| Compound | Symmetry | System | Theory | Remark | Result | experimental value |
|---|---|---|---|---|---|---|
| Mg-La-Y compound Mg9LaY2 | R-3m, #166 | - | mBEEF | - | average DOS within approximately ±0.4 eV of the Fermi level 0.806 states/eV per atom | - |
| Sc-Fe-Co compound Sc4FeCo3 | I4/mmm, #139 | - | DFT-PBEsol | - | formation enthalpy -0.3 eV/atom | - |
| Ni2Co2Pd2SiGe2 | Pm, #6 | - | DFT (r2SCAN) | doubtful | a-axis length 6.101 Å; lattice parameter c 6.124 Å | - |
| thortveitite-type scandium pyrogermanate | - | Re-on-Ge substitution, site fraction 1/6 | DFT (r2SCAN) | doubtful: two programs disagree under PBEsol | substitution energy 3.2 eV | - |
| β-TeI | C2/m | Se substituting for Te (5-fold site), 1 in 12 | r2SCAN+D3(BJ) | - | a-axis length 15.62 Å; b-axis lattice constant 4.173 Å; lattice parameter c 12.21 Å; average nearest-neighbor distance at the 5-coordinate dopant site 3.009 Å; volumetric strain based on volume per atom -1.399 % | - |
| Ga3NPSb | Imm2 | (100) surface, 7.3 Å film | DFT (LDA) | - | workfunction 4.6 eV | - |
| AgH3NBr | P2_1/m, #11 | P-on-N substitution, site fraction 1/12 | PET-OMat-S (machine-learned potential) | - | substitution energy 1.5 eV | - |
| Cs-K-Cu-Bi compound Cs2K3CuBi2 | R3m, #160 | - | BEEF-vdW | - | cell volume per atom 44 Å³ per atom | - |
| chalcopyrite AgGaS2 | I-42d | Se substituting for Ag, 1 in 8 | DFT-PBEsol | - | substitution energy 2.0 eV | - |
| LaHCl2 | R3m, #160 | neutral Cu at an interstitial site, 28 atoms per supercell, pure elements as reference | PET-OMat-S+D3(BJ) (machine-learned potential) | - | formation energy E_f 2.2 eV | - |
| BaAu2InBi | I-4m2 | - | DFT-PBEsol | without LO-TO splitting | maximum zone-center phonon frequency (no LO-TO splitting) 129 cm^-1 | - |
| cadmium tin phosphide chalcopyrite | - | Mn-on-Cd substitution, site fraction 1/8 | PBEsol+DMFT | - | maximum dynamically screened moment of a d shell in the paramagnetic state 4.669 μ_B; maximum equal-time d-shell moment 4.707 μ_B | - |
| chalcopyrite BeGeN2 | - | (110) slab, 4.4 Å slab | r2SCAN+SOC | - | IP 5.8 eV | - |
| CuSc4C2Sb | P-6m2, #187 | In-on-Sb substitution, site fraction 1/4 | DFT (LDA) | doubtful: it includes the strain energy of another functional's geometry | substitution energy 0.6 eV | - |
| body-centered cubic gold | - | - | DFT (r2SCAN) | - | cell volume per atom 18 Å³ per atom | Au (Fm-3m): volume = 16.96 Å³/atom (diffraction) |
| Zn4NiPtScLa | Amm2, #38 | - | HISS | - | average DOS within approximately ±0.4 eV of the Fermi level 0.371 states/eV per atom; E_mix (ref. La2PtNiZn4 and Sc2PtNiZn4, both Amm2) 50.59 meV/atom | - |
| Mn-Co compound MnCo5 | P4/mmm, #123 | - | DFT-PBEsol | doubtful | average DOS within approximately ±0.2 eV of the Fermi level 1.420 states/eV per atom; spin polarisation in the vicinity of the Fermi level -31.09 %; highest spin moment of any atom 1.642 μ_B | - |
| Al2Ga4BP7 | R3m, #160 | - | hybrid DFT (HSE06) | - | calculated maximum gap around the Fermi energy 1.498 eV; calculated HOMO-LUMO gap 1.498 eV | - |
| Si11C3 | Cm, #8 | neutral H at an interstitial site, C-rich limit, 42-atom supercell | DFT (r2SCAN) | - | formation energy E_f 0.2 eV | - |
| LaCo4B (lanthanum cobalt boride) | P6/mmm, #191 | Ba-on-La substitution (20-fold site), site fraction 1/6 | PBEsol+DMFT | - | maximum dynamically screened moment of a d shell in the paramagnetic state 1.320 μ_B; maximum equal-time d-shell moment 1.754 μ_B | - |
| K2CaBr4 (potassium calcium bromide) | - | (100) film, slab thickness of about 12 Å, surface indexed in the ordered cell | hybrid DFT (HSE06) | - | IP 6.8 eV | - |
| Sr2Ir4InGe3 (strontium iridium indium germanide) | C222, #21 | Si-on-Ge substitution (4-fold site), site fraction 1/9 | DFT-PBEsol | - | substitution energy -0.3 eV | - |
| Ca-Ni-Cu compound Ca2NiCu | R3m, #160 | (11-20) slab, 4.0 Å slab | DFT (r2SCAN) | - | average DOS within approximately ±0.2 eV of the Fermi level 0.714 states/eV per atom | - |
| YLaSeS | R3m, #160 | - | rVV10 | doubtful: it includes the strain energy of another functional's geometry | formation enthalpy -2.0 eV/atom | - |
| VPt4 | I4/m | (101) surface, 9.8 Å film | r2SCAN+SOC | - | average DOS within approximately ±0.2 eV of the Fermi level 1.022 states/eV per atom | - |
| KZn4P3 | R-3m | (11-20) surface, 4.0 Å film | DFT-PBEsol | - | IP 4.3 eV | - |
| LaRhNiSnSb | P4/nmm | - | DFT-PBEsol | - | formation enthalpy -0.8 eV/atom | - |
| Mg-Ru-Ga compound MgRuGa | - | (100) film, thickness ≈ 10 Å, indices referred to the ordered cell, Zn substituted for the outermost Ga | DFT-PBEsol | - | workfunction 4.3 eV | - |
| Ce2Ni2Al3Si5 (cerium nickel aluminum silicide) | Cm, #8 | - | DFT-PBEsol | - | E_mix (ref. CeNiAl4 and CeNiSi4, both Cmcm) -36.83 meV/atom | - |
| strontium ferromolybdate | I4/m, #87 | - | DFT-PBEsol | - | calculated band gap Eg 0.0 eV | band gap = 0 eV (tetragonal double perovskite, metallic, no gap) |
| SrScSb (strontium scandium antimonide) | P4/nmm, #129 | Mg-on-Sc substitution, site fraction 1/8 | HISS | - | average DOS within approximately ±0.4 eV of the Fermi level 0.500 states/eV per atom | - |
| Pd5PtGeSi2 | Amm2, #38 | (010) slab, 11.2 Å slab | hybrid DFT (HSE06) | - | calculated band gap Eg 0.0 eV | - |